Calculated properties

Ga2Al2PSb3 (Pm), +1.5% biaxial strain in the (001) plane | MACE-MPA-0+D3(BJ) (machine-learned potential) (remark: without LO-TO splitting) | top optical phonon 395 cm-1
TaNbCN (No. 8) | DFT-PBEsol | shortest distance from C to its first shell of neighbours 2.171 Å | longest distance from C to its first shell of neighbours 2.236 Å
CdMnTe₂ (No. 164), -2% uniaxial strain along [0001] | DFT (LDA) | net moment 1.05 μB/atom
cubic perovskite calcium titanate | DFT-r2SCAN | density 3.949 g/cm³ | mean distance to the nearest neighbour 2.086 Å | lattice constant a 3.852 Å | mean distance from the Ca site to its 12 nearest neighbours 2.724 Å; vs measured: a = 3.85 Å (cubic perovskite, pseudocubic); CaTiO3 (perovskite, orthorhombic (Pcmn), Pnma): density = 4.0439 g/cm³ (298 K, X-ray diffraction)
rock-salt lead telluride | DFT-PBEsol | volume 33.4 Å³/atom; vs measured: volume = 33.36 Å³/atom (120 K, diffraction)
L12 Pt₃Zn (No. 221) | DFT-PBE | volume 15.2 Å³/atom; vs measured: volume = 14.75 Å³/atom (diffraction)
NiCu2Al (R-3m), +0.75% uniaxial strain along [0001] | MACE-MPA-0 (machine-learned potential) | volume 12.5 Å³/atom
Sr₂TiRuO₆ (No. 123), at 1.5 GPa | DFT-r2SCAN | change in volume -0.765 %
ScTaS2 (P-3m1) | DFT-PBE | volume 16.3 Å³/atom
Mn₃VGeO₇ (No. 173) | PBE+U | net moment 0.00 μB/atom
Ag₃Cu₃Sn₂ (No. 25) | DFT-PBE | density of states within about 0.2 eV of the Fermi level 0.264 states/eV per atom
HfPbO₄ (No. 115), at 5 GPa | DFT-PBEsol | lattice constant a 3.602 Å | lattice constant c 5.361 Å | density 10.73 g/cm³ | mean distance to the nearest neighbour 2.080 Å | mean distance from the Pb site to its 4 nearest neighbours 2.118 Å
KLuS2 (R-3m) | DFT-PBE (remark: without LO-TO splitting) | top optical phonon 274 cm-1; vs measured: highest zone-centre phonon = 287 cm⁻¹ (single crystal, 300 K, Raman)
ScPSe₂Te₂ (No. 187) | PBE+D3(BJ) | energy of formation -0.44 eV/atom
LiScS2 (R-3m), -1% biaxial strain in the (0001) plane | DFT-PBE | volume 17.8 Å³/atom
NiNbO₄ (No. 71), on the lattice of FeNbO4 | DFT-HSE06 | largest spin moment on one atom 0.958 μB